Within GGA-PBEsol, orthorhombic MgGeN<sub>2</sub> [Pna2<sub>1</sub>, No. 33] (+1.5% strain along the [001] axis, no transverse cell relaxation) is found to have a calculated smallest direct gap of 2.710 eV. In experiments on MgGeN2 (Pna21), the band gap is 4.28 eV (film, optical transmittance).

α-AlH<sub>3</sub> (+2% strain along the [0001] axis, no transverse cell relaxation) was studied in GGA-PBE, where its calculated band gap equals 1.94 eV. In experiments on unstrained AlH3 (R-3c), the optical gap is 3.72 eV (powder, UV-vis diffuse reflectance absorption edge).

Within PET-OMat-S (machine-learned potential), orthorhombic ZnNi<sub>2</sub>TiSr [Amm2, No. 38] is found to have an energy of formation of -0.03 eV/atom.

Within DFT-LDA, Sn4SeTe7 [P3m1] is found to have an energy of formation of -0.07 eV/atom.

rhombohedral RbSbCrO<sub>4</sub> [R-3, No. 148] was studied in PBE+U, where its volume equals 17.8 Å³/atom.

tetragonal AlTlSb<sub>2</sub> [P-4m2, No. 115] (lattice fixed to that of InAlSb<sub>2</sub>) was studied in MACE-MPA-0+D3(BJ) (machine-learned potential), where its elastic constant C44 equals 22.11 GPa, its Poisson's ratio (Hill average) equals 0.376, its longitudinal speed of sound in a polycrystal equals 3.625 km/s, its transverse speed of sound in a polycrystal equals 1.615 km/s and its elastic Debye temperature equals 171.5 K.

Within r²SCAN, Ag3PS3 [R3c] is found to have an energy of formation of -0.17 eV/atom.

Within GGA-PBEsol, orthorhombic AlGa<sub>2</sub>In<sub>3</sub>As<sub>6</sub> [C222, No. 21] is found to have a bulk modulus of 62 GPa.

rock-salt AgCl [Fm-3m, No. 225] was studied in GGA-PBE, where its volume equals 21.8 Å³/atom. In experiments on it, the volume is 21.33 Å³/atom (diffraction).

Within SevenNet-l3i5 (machine-learned potential), cubic Nb<sub>4</sub>Li<sub>5</sub>O<sub>8</sub> [F-43m, No. 216] (remark: doubtful: the cells may differ in a second way, such as a distortion that only some of them made, so their differences needn't come from the stated change) is found to have a volume of 9.9 Å³/atom.

Within PET-OMAD-S (machine-learned potential), TiMo7 [C2/m] is found to have a volume of 15.3 Å³/atom.

orthorhombic ordered YSc<sub>0.5</sub>In<sub>0.5</sub>N<sub>2</sub> [Pmmm, No. 47] was studied in DFT-LDA, where its hole mass (harmonic mean over directions) equals 0.314 m_e.

Within r²SCAN, zinc-blende GaN is found to have a mean electron mass of 0.17 m_e. Experimentally, GaN (F-43m) has an electron mass of 0.15 m_e (zincblende).

Within GGA-PBE, cubic InMo<sub>4</sub>Se<sub>8</sub> [F-43m, No. 216] is found to have a largest spin moment on one atom of 0.247 μB.

tetragonal ordered Ga<sub>0.5</sub>Al<sub>0.5</sub>P [P-4m2, No. 115] (+0.5% (001) biaxial strain) was studied in GGA-PBE, where its lattice constant a equals 3.915 Å, its lattice constant c equals 5.475 Å, its density equals 3.140 g/cm³, its mean distance to the nearest neighbour equals 2.386 Å, its shortest distance from P to its first shell of neighbours equals 2.384 Å and its longest distance from P to its first shell of neighbours equals 2.393 Å.

Within PET-OMat-S (machine-learned potential), tetragonal MnCuBaYO<sub>5</sub> [P4mm, No. 99] is found to have a volume of 13.2 Å³/atom.